Compound, Symmetry, Case, Functional, Computed band gap [eV], experimental value
Mg2MoO5, Cmcm, -, WC, 1.7, -
ordered GaTe0.5S0.5, No. 123, -, HSEsol, 0.0, -
As4CuHf2, No. 115, -, HSE06, 0.0, -
ordered MgHfSb0.5As0.5, No. 63, -1% biaxial strain in the (001) plane, r2SCAN, 0.0, -
AlKTe2, No. 84, -3% biaxial strain in the (001) plane, M08-SO, 3.8, -
NiAs-type baria, -, "-2.4% biaxial strain in the (11-20) plane, other dimensions held", evGW0@r2SCAN, 3.9, "unstrained BaO (rocksalt, Fm-3m): band gap 4.0 eV"
β-zirconium monosilicide, -, "-3% uniaxial strain along [001], other dimensions held", HISS, 0.0, "unstrained ZrSi (B27, Pnma): band gap 0 eV (metallic, no gap)"
MnZnZr2, No. 123, -, mBEEF, 0.0, -
distrontium stannate (Sr2SnO4), No. 14, -, PBE0, 4.8, "Sr2SnO4 (Cmce): optical gap 4.6 eV (roughly, at an unstated temperature, by optical absorption)"
Ag3HfNaS4, No. 44, -, HSE06, 2.3, -
BTe3O3F15, P63/m, -, GW (G0W0 from r2SCAN), 9.1, -
Cu3Nb5, No. 123, on the lattice of Zr5Cu3, LDA, 0.0, -
Cs3RhClF5, Cm, on the lattice of Rb3RhClF5, HSE06, 4.2, -
BiKSr, No. 129, -, HSE06, 1.2, -
Bi2NiSc, No. 129, at 2 GPa, HSE06, 0.0, -
Nb3SnS5Se3, P3m1, at 1 GPa, HSE06, 0.0, -